DFT results

At the HSE06+D3 level, In3SSe2 (P3m1, trigonal) shows an average volume per atom of 29.0 Å3/atom.
According to r2SCAN, Cs3NbO8 (I-42m, tetragonal) has an average volume per atom of 19.1 Å3/atom.
At the PBEsol level, Sn5Pb3Si2 (Imm2) shows an average volume per atom of 33.3 Å3/atom.
According to r2SCAN, C4H7BrINTe2 (Cc) (at 6 GPa) has an average volume per atom of 12.9 Å3/atom.
According to PET-OMat-S (machine-learned potential), BaBi4O12Sr (C2/m, monoclinic) ((001) plane strained biaxially by -0.8%) has an average volume per atom of 17.4 Å3/atom.
According to r2SCAN+D3(BJ), C4H12Al2B12Cl12 (P21/c) (at 3 GPa) has an average volume per atom of 12.8 Å3/atom. In experiments on C4H12Al2B12Cl12 (P21/c) at ambient pressure, the volume is 15.47 Å³/atom (100 K, diffraction).
At the PET-MAD-S 1.6+D3(BJ) (machine-learned potential) level, monoclinic AlNbO4 (uniaxially strained by +0.75% along [010]) shows an average volume per atom of 11.7 Å3/atom.
At the PBEsol level, Ba2CuO3 (Immm) (-2.4% biaxial strain in the (001) plane) shows an average volume per atom of 16.1 Å3/atom.
According to PET-MAD-S 1.6+D3(BJ) (machine-learned potential), W2MoSe6 (P-6m2) (+0.75% biaxial strain in the (0001) plane) has an average volume per atom of 21.5 Å3/atom.
According to HSE06, Cu2InLiSe4Ti (P-42m, tetragonal) has an average volume per atom of 26.0 Å3/atom.
According to PBEsol, GePPd2Sr (I4mm, tetragonal) has an average volume per atom of 18.3 Å3/atom.
According to MACE-MPA-0 (machine-learned potential), Ag5Pd5Sn2 (Pmmm, orthorhombic) (Pmmm configuration, 67% heteroatomic pairs) has an average volume per atom of 17.3 Å3/atom.
According to r2SCAN, B20 CoSi (uniaxially strained by +2% along [111]) has an average volume per atom of 10.6 Å3/atom.
According to HSEsol, B4Ga2N3P3 (P3m1, trigonal) has an average volume per atom of 10.8 Å3/atom.
At the r2SCAN level, AlGa3In2Zn2 (Immm, orthorhombic) shows an average volume per atom of 18.8 Å3/atom.
According to PET-OMat-S (machine-learned potential), Ag2Ga2Y (I4/mmm, tetragonal) (P = 5 GPa) has an average volume per atom of 18.9 Å3/atom.
At the r2SCAN level, MgNbCo2 (Fm-3m) shows an average volume per atom of 13.6 Å3/atom.
According to HSEsol, VNi5 (C2/m) has an average volume per atom of 10.3 Å3/atom.
According to PET-OMat-S (machine-learned potential), Y2PdMn3Ga4 (P-4m2) (remark: doubtful: it relaxed to a cell whose proportions differ from the given one's by over 8%) has an average volume per atom of 18.3 Å3/atom.
At the r2SCAN level, Ga3NiY4 (Imm2, orthorhombic) shows an average volume per atom of 23.0 Å3/atom.
According to PBEsol, Ni2Pt (P-3m1, trigonal) has an average volume per atom of 12.3 Å3/atom.
At the PBEsol level, AlInMgO6Si (R3, rhombohedral) shows an average volume per atom of 9.6 Å3/atom.
At the HSE06+D3 level, Hf2S5SeSn (P3m1, trigonal) ((0001) plane strained biaxially by +1.5%) shows an average volume per atom of 23.9 Å3/atom.
According to r2SCAN, TiNb6In (Amm2) (at 4.5 GPa) has an average volume per atom of 17.8 Å3/atom.